Simulation summary

Within PBEsol, CaO12Pb2Sn2Sr3 (P1, no. 1) is found to have a highest zone-centre vibration of the computed cell of 639.1 cm⁻¹ and an energy of mixing from Sr2PbSnO6 and Ca2PbSnO6 in the P21/c structure of 5.256 meV/atom.
Within PET-OMat-S (machine-learned potential), Mo8NbW (P-1, no. 2) (at the lattice parameters of Mo8CrW) (remark: without LO-TO splitting) is found to have a highest zone-center phonon of 282 cm-1.
IrMo4Nb2Pt (Pmmm, no. 47) was studied in PBEsol, where its bulk modulus equals 272 GPa.
Au4Sc (I4/m, no. 87) was studied in WC, where its density of states within about 0.2 eV of the Fermi level equals 0.282 states/eV per atom.
Within PBEsol, BaNi2O7Sn2 (I4/mmm, no. 139) (remark: not the ground state) is found to have a formation energy of -1.5 eV/atom.
Within HSE06, Pt5Au (P4/mmm) (at 15 GPa) is found to have a density of states within about 0.2 eV of the Fermi level of 0.653 states/eV per atom.
Within HSE06, Co3Ir3MoTi (P-4m2, no. 115) is found to have a density of states within about 0.2 eV of the Fermi level of 0.319 states/eV per atom.
C2TiW (P31m, no. 157) was studied in HSE06, where its volume equals 11 Å³/atom.
W2B (I4/mcm) was studied in optB88-vdW, where its formation energy equals -0.2 eV/atom. When it is measured, the formation enthalpy is -87 kJ/mol (single crystal).
Within r2SCAN-L, CdMgS2 (Pmn21) (-1.2% uniaxial strain along [001]) is found to have a volume of 24 Å³/atom.
CuMo2Ni3Ti6 (I4mm, no. 107) was studied in PET-OMat-S (machine-learned potential), where its formation energy equals -0.3 eV/atom.
Within SCAN+rVV10, rock-salt MgSe (Fm-3m) (+5.4% shear strain between [110] and [001]) is found to have an energy relative to the unstrained cell of 9.137 meV/atom and a shear stress of 2.673 GPa.
LaCo2PtAl2 (Cccm) was studied in HSE06, where its volume equals 16 Å³/atom.
Cu2ZnSnSe4 (I-42m) was studied in HSE06, where its computed band gap equals 0.7 eV. When Cu2ZnSnSe4 (kesterite, I-4) is measured, the band gap is 1.0 eV (approximate value).
Within r2SCAN, GeO2SiSr6 (Imm2, no. 44) is found to have a lowest optical phonon at the zone centre (negative if imaginary) of 11.33 cm⁻¹.
Within PBEsol, rock-salt SnTe (Fm-3m) is found to have a longitudinal speed of sound in a polycrystal of 3.673 km/s, a transverse speed of sound in a polycrystal of 2.169 km/s and an elastic Debye temperature of 227.5 K. As measured, it has a longitudinal speed of sound of 3.23 km/s (298 K), a transverse speed of sound of 1838 m/s and a Debye temperature of 170.5 K (NaCl type, 4.5e+20 carriers per cm³, from elastic constants).
Ag3AuSc4 (P4/mmm, no. 123) was studied in PBEsol (remark: without LO-TO splitting), where its highest zone-center phonon equals 230 cm-1.
Within PBEsol, As2AuGe (C2/m, no. 12) (+2% (100) biaxial strain) is found to have a lowest optical phonon at the zone centre (negative if imaginary) of 51.27 cm⁻¹.
Within PET-OMat-S (machine-learned potential), Pd5SbTi (P4/mmm, no. 123) is found to have a bulk modulus of 140 GPa.
Within PET-OMAD-S (machine-learned potential), HfZrZn2Cu2Al2 (P-4m2) is found to have an elastic constant C44 of 51.69 GPa, a Poisson's ratio (Hill average) of 0.379, a longitudinal speed of sound in a polycrystal of 4.467 km/s, a transverse speed of sound in a polycrystal of 1.971 km/s and an elastic Debye temperature of 266.9 K.
AlCu2Mo (P63/mmc, no. 194) was studied in PBEsol, where its lowest optical phonon at the zone centre (negative if imaginary) equals 112.3 cm⁻¹.
Within r2SCAN, GaGeInN4Zn (Pm, no. 6) is found to have a volume of 12 Å³/atom.
NaLa2RuO6 (C2/m) was studied in HSE06 (remark: not the ground state), where its computed band gap equals 2.5 eV.
Within PBEsol, Ga3AlN4 (P-43m) (+2.4% biaxial strain in the (001) plane, other dimensions held) is found to have a computed smallest direct gap of 1.922 eV. As measured, Ga3AlN4 (alloy, P63mc) has a band gap of 3.95 eV (film, 106 nm, 300 K, spectroscopic ellipsometry).
Within WC, TiVW2 (F-43m, no. 216) is found to have a volume of 15 Å³/atom.
TaNb2C3 (P-6m2) was studied in PBEsol, where its lowest optical phonon at the zone centre (negative if imaginary) equals 40.20 cm⁻¹.
L12 GeNi3 (Pm-3m, no. 221) (-3% (111) biaxial strain) was studied in r2SCAN, where its lowest optical phonon at the zone centre (negative if imaginary) equals 162.9 cm⁻¹.
N2NbTi (Pmc21, no. 26) was studied in PBEsol (remark: without LO-TO splitting), where its highest zone-center phonon equals 577 cm-1.
Within LDA, Ag2KO4P (I-42m, no. 121) is found to have a hole mass (harmonic mean over directions) of 1.203 m_e.
Within PBEsol0, CsK2I3 (P-3m1) (remark: without LO-TO splitting) is found to have a highest zone-center phonon of 125 cm-1.
Within rVV10, AgTlSnCl5F (P1) is found to have a lowest optical phonon at the zone centre (negative if imaginary) of 28.48 cm⁻¹.
Within r2SCAN, As2MoTa (Imm2, no. 44) is found to have an electron-phonon coupling constant λ of 0.303 and an electrons' mean free path at 300 K of 7.935 nm.